1. orthorhombic NaB15 (space group #74): vdW-DF3-opt2 lattice constant a 5.826 Å, unit-cell edge length b 10.260 Å, unit-cell edge length c 8.406 Å; vs lab value: a = 5.847, b = 10.298, c = 8.415 Å (diffraction, on the paper's own axes)
2. rock-salt magnesium monosulfide: PBEsol bulk modulus K 78 GPa; vs lab value: bulk modulus 78.9 GPa (powder, high-pressure equation of state)
3. langbeinite-type dithallium dicadmium sulfate: optB88-vdW lattice constant a 10.382 Å; vs lab value: a = 10.421 Å (295 K, diffraction)
4. B1 rubidium bromide: optB88-vdW lattice constant a 6.863 Å; vs lab value: a = 6.88 Å (rock salt)
5. MnP-type nickel monosilicide (space group #62): B3LYP cell volume per atom 12.3 A^3/atom; vs lab value: volume 12.15 Å³/atom (diffraction)
6. hexagonal La2O2S (space group P-3m1): r²SCANh computed E_gap 4.02 eV
7. trigonal Se (space group P3221): revPBE+D3 high-frequency dielectric constant 27.1; vs lab value: electronic permittivity 7.7 (trigonal, in the basal plane)
8. face-centered cubic iridium: BLYP cell volume per atom 15.2 A^3/atom; vs lab value: volume 14.15 Å³/atom (diffraction)